{"formula": "GeMoO4", "sg": "I41md", "case": "temperature: 300", "xc": "Boltzmann equation in PET-OMat, on a structure that the potential relaxed and DFT didn't", "remark": "without scattering by spins", "lattice thermal conductivity κ_b at room temperature from BTE calculations with an ML potential [W/(m·K)]": 13.64, "lattice thermal conductivity κ_L in the c direction at room temperature from the phonon BTE with a machine learning interatomic potential [W/(m·K)]": 25.46}
{"formula": "Sr2Ti3O8 (strontium titanium oxide)", "sg": "C2/m, No. 12", "xc": "r²SCAN", "density [g/cm^3]": 4.29, "E_hull (compound itself excluded from the hull) [meV per atom]": 46, "cohesive energy E_c [eV/atom]": 6.48}
{"formula": "PbCu2SiS4", "sg": "P3221", "xc": "r²SCAN", "heat of formation [eV/atom]": -0.58}
{"formula": "Ag6BiF12", "sg": "R-3", "xc": "r²SCAN", "density [g/cm^3]": 6.10, "E_hull (compound itself excluded from the hull) [meV per atom]": 39, "cohesive energy E_c [eV/atom]": 3.08}
{"formula": "Ti2P", "sg": "Pnma", "case": "(112) surface", "xc": "r²SCAN", "electron work function [eV]": 3.66}
{"formula": "MnV2O5", "sg": "Cmcm", "xc": "r2SCAN+U", "cell volume per atom [Å³/atom]": 11.4}
{"formula": "Ti4AgIn", "sg": "Cmmm", "xc": "r²SCAN", "heat of formation [eV/atom]": -0.15}
{"formula": "Tl3BO3", "sg": "P63/m, No. 176", "xc": "HSE", "calculated minimum direct band gap [eV]": 2.28}
{"formula": "V8GaC4 (vanadium gallium carbide)", "sg": "C2/m, No. 12", "xc": "r²SCAN", "shear modulus [GPa]": 88, "tensile modulus [GPa]": 233}
{"formula": "Ba3Zn2Sb4", "sg": "C2/m", "xc": "r2SCAN+rVV10", "shear modulus [GPa]": 22, "tensile modulus [GPa]": 55}
{"formula": "NaSrAs (sodium strontium arsenide)", "sg": "P-62m, No. 189", "measured": "volume = 27.04 Å³/atom (diffraction)", "xc": "HSE", "cell volume per atom [Å³/atom]": 27.1}
{"formula": "Sr-Zn-In compound Sr2Zn3In", "sg": "Cm, No. 8", "xc": "r²SCAN", "heat of formation [eV/atom]": -0.34}
{"formula": "Tl3TaO4", "sg": "P63", "xc": "r2SCANh", "heat of formation [eV/atom]": -1.76}
{"formula": "HfNbC2 (hafnium niobium carbide)", "sg": "I41/amd, No. 141", "xc": "r2SCAN, with independent particles", "extinction coefficient k of the film at 365 nm": 1.84, "film refractive index at 365 nm": 3.50}
{"formula": "Sc2BiO", "sg": "P4/nmm", "xc": "r2SCAN+rVV10", "cell volume per atom [Å³/atom]": 18.5}
{"formula": "NbWB (niobium tungsten boride)", "sg": "Cmcm, No. 63", "xc": "r2SCAN, from the optical spectrum", "intraband plasma energy ħω_p [eV]": 4.55}
{"formula": "In3Se2 (indium selenide)", "sg": "R-3m, No. 166", "xc": "r²SCAN", "transport spin polarisation P_t (negative for minority spin) [%]": 0.00, "lowest plasma frequency ω_p along any direction [eV]": 2.27, "maximum plasma frequency over all directions [eV]": 3.06, "electron mean free path–resistivity product λρ_0 [10⁻¹⁶ Ω m²]": 34.6, "(ρλ)_min (best transport axis) [10⁻¹⁶ Ω m²]": 31.5, "product of bulk resistivity and mean free path along the least favourable axis [10⁻¹⁶ Ω m²]": 43.2}
{"formula": "RbCO2N4", "sg": "C2/c, No. 15", "xc": "r²SCAN", "m_e* [m_e]": 6.91}
{"formula": "Sc-Rh-In compound Sc4RhIn", "sg": "F-43m, No. 216", "xc": "r2SCAN, from the optical spectrum", "intraband plasma energy ħω_p [eV]": 1.05}
{"formula": "Sc2IrGa", "sg": "Fm-3m", "case": "(311) surface", "xc": "r²SCAN", "electron work function [eV]": 3.55}
{"formula": "SmNi4As2", "sg": "P42/mnm", "case": "(221) surface, no spin", "xc": "r²SCAN", "surface energy γ [J/m^2]": 1.37}
{"formula": "Sr2Cu2ZnO2S2", "sg": "I4/mmm", "case": "(103) surface", "xc": "r2SCAN+rVV10", "surface energy γ [J/m^2]": 0.93}
{"formula": "NiAuGe2 (nickel gold germanide)", "sg": "P-3m1, No. 164", "xc": "r2SCAN, from the optical spectrum", "intraband plasma energy ħω_p [eV]": 6.26}
{"formula": "orthorhombic SrH2", "case": "(001)-oriented surface", "xc": "r2SCAN+rVV10", "surface energy γ [J/m^2]": 0.72}